ZnBe₂WN₄ (Pc, monoclinic)
functional: r2SCAN
formation energy: -0.8 eV/atom

RuOsGe₃ (P-4c2, tetragonal)
functional: r2SCAN, of the electrons alone, at long wavelengths
birefringence: 0.170
refractive index: 4.658

zinc-blende BeSe (F-43m)
functional: HSE06
theoretical band gap: 3.5 eV
experiment: band gap 4.2 eV

Mg₂PoI₂ (R-3m, rhombohedral), temperature: 300, bands: hse06, carriers: holes, doping: 19
functional: AMSET (r2SCAN's bands fitted to HSE06's, with spin-orbit coupling)
rate at which polar phonons scatter holes in the pure crystal at 300 K: 63.5 per ps
Seebeck coefficient with 10¹⁹ holes per cm³ at 300 K by AMSET: 221 μV/K

CaHSeI (C2/m)
functional: r2SCAN+rVV10
formation energy: -1.2 eV/atom

Ag₂ZrBr₆ (P-31m, trigonal)
functional: r2SCAN+rVV10
net magnetic moment: 0.0 μB/atom

Dy₅S₇ (C2/m, monoclinic)
functional: r2SCAN
density: 6.32 g/cm³
energy above competing phases: -1 meV/atom
states at Fermi level: 0.11 per eV per atom
experiment: density 6.35 g/cm³

Al(N₃)Cl₂ (C2/m, monoclinic)
functional: r2SCAN+rVV10
density: 2.22 g/cm³
energy above competing phases: 306 meV/atom
cohesive energy: 4.18 eV/atom

Lu₂Pd₂Bi (P4/mbm, tetragonal)
functional: the learned potential PET-MAD, at its own relaxed structure and not DFT's
volume, as a learned potential alone relaxes it: 21.52 Å³ per atom
formation energy, as a learned potential alone relaxes it: -0.894 eV per atom
energy above rivals, as a learned potential alone relaxes it: 55 meV per atom

Tl2Pd5Se6 (R-3m), element: Pd
functional: r2SCAN
mean screening shift of Pd 3d5/2: 0.50 eV

InSbS₃ (Pnma, orthorhombic)
functional: HSE06+D3
theoretical least direct gap: 2.16 eV
theoretical band gap with spin-orbit coupling: 2.01 eV
density: 4.91 g/cm³
energy above competing phases: -12 meV/atom

RbIrSi (P4/nmm, tetragonal)
functional: r2SCAN
density: 5.30 g/cm³
cohesive energy: 4.66 eV/atom
states at Fermi level: 0.236 per eV per atom

Ba₂CdAs₂ (Cmc2₁, orthorhombic), gap: HSE06, wavelength: 589, thickness: 500
functional: r2SCAN+rVV10
theoretical Kane energy of the transition across the least direct gap: 0.63 eV

ZnAl (P4/nmm, tetragonal)
functional: PBEsol
volume: 15 Å³/atom

BaSn₃Sb₄ (Pm-3m, cubic)
functional: PBEsol
formation energy: 0.0 eV/atom

Li₂IrGe (F-43m, cubic)
functional: PBEsol
logarithmic mean energy of the phonons that couple: 13.5 meV
London penetration depth without defects: 34 nm
coherence length without defects: 2063 nm
product of λ and the phonons' mean square energy: 223 meV²

BN (R-3m, rhombohedral)
functional: optB86b-vdW
volume: 9 Å³/atom
experiment: BN (F-43m): volume 5.91 Å³/atom (diffraction)

defect chalcopyrite ZnGa₂Te₄, temperature: 300, bands: hse06, carriers: electrons, doping: 19
functional: strained cells' stresses (r2SCAN+rVV10)
longitudinal modulus, as AMSET was given it: 68 GPa

ZrPtP (P-6m2, hexagonal)
functional: r2SCAN
share of sunlight that a flat surface absorbs: 52 %
plasmonic quality −ε1/ε2 at 633 nm: 0.00
reflectance at 633 nm: 47 %
transmittance of daylight through a film 10 nm thick: 25 %
contrast of the reflectance between polarisations at 633 nm: 2 points

PdO2 (P42/mnm), no spin
functional: r2SCAN+rVV10
density: 7.23 g/cm³
cohesive energy: 3.84 eV/atom
states at Fermi level: 0.653 per eV per atom
experiment: PdO2 (rutile, P42/mnm): density 7.44 g/cm³ (powder, pycnometric)

Li2AuZn (F-43m)
functional: r2SCAN
volume: 15 Å³/atom

CsInSeCl₂ (Pnma, orthorhombic)
functional: r2SCAN+rVV10
formation energy: -1.6 eV/atom

LiSrN (P42/mmc)
functional: r2SCAN+rVV10
density: 3.37 g/cm³
energy above competing phases: -17 meV/atom
cohesive energy: 3.43 eV/atom

TlGaSe₂ (I4/mcm, tetragonal)
functional: a calculation of effective masses (r2SCAN on HSE06+D3's structure, without spin-orbit coupling)
hole mass in the lightest direction: 0.35 mₑ
hole mass in the heaviest direction: 4.75 mₑ
holes' distance to the next band at their edge: 0.96 eV
electrons' least distance to the next band, among the states near their edge: 1.81 eV
holes' least distance to the next band, among the states near their edge: 0.91 eV
mean mass of the heavier carrier in r2SCAN: 0.51 mₑ

Li₂CuNbS₄ (P3₁, trigonal)
functional: r2SCAN
formation energy: -1.1 eV/atom

Ba(SCN)₂ (C2/c, monoclinic)
functional: r2SCAN, of the electrons alone, at long wavelengths
refractive index: 1.785
birefringence: 0.439

LaBiS3 (Pnma)
functional: r2SCAN
theoretical band gap: 1.9 eV

Tl₂PbS₂ (R-3m, rhombohedral)
functional: optB86b-vdW
net magnetic moment: 0.0 μB/atom

BeIn₂Te₄ (I-4, tetragonal)
functional: r2SCAN+rVV10
density: 5.62 g/cm³
cohesive energy: 3.18 eV/atom

Nb3SBr7 (P3m1)
functional: r2SCAN+rVV10
net magnetic moment: 0.0 μB/atom

P₄S (Pmmn, orthorhombic)
functional: r2SCAN+rVV10
theoretical least direct gap: 1.55 eV

Ho₉Ti₆TaO₂₈ (R-3m, rhombohedral)
functional: r2SCAN
density: 7.60 g/cm³
energy above competing phases: 37 meV/atom